Computed values

t-hafnium oxide was studied in DFT (PBE), where its average volume per atom equals 11.2 Å3/atom. Experimentally, HfO2 (P21/c) has a volume of 11.53 Å³/atom (diffraction).
Within DFT (PBE), PdInSn in P3m1 is found to have an average volume per atom of 22.1 Å3/atom.
h-zirconium ruthenium phosphide was studied in MACE-MPA-0 (machine-learned potential), where its average volume per atom equals 15.4 Å3/atom.
SnCdPSb in No. 160 was studied in PET-OMat-S+D3(BJ) (machine-learned potential), where its average volume per atom equals 29.8 Å3/atom.
Within r2SCAN meta-GGA, GeSi9 in Cm is found to have an average volume per atom of 20.3 Å3/atom.
Li4Al3GaC4 in P-43m was studied in DFT-LDA, where its average volume per atom equals 9.5 Å3/atom.
Within PET-OMat-S (machine-learned potential), rutile vanadium dioxide in No. 136 (remark: doubtful: it relaxed to a cell whose proportions differ from the given one's by over 8%) is found to have an average volume per atom of 10.3 Å3/atom. When it is measured, the volume is 9.77 Å³/atom (diffraction).
Within DFT (PBEsol), ZrCuSiAs in P4/nmm is found to have an average volume per atom of 15.8 Å3/atom.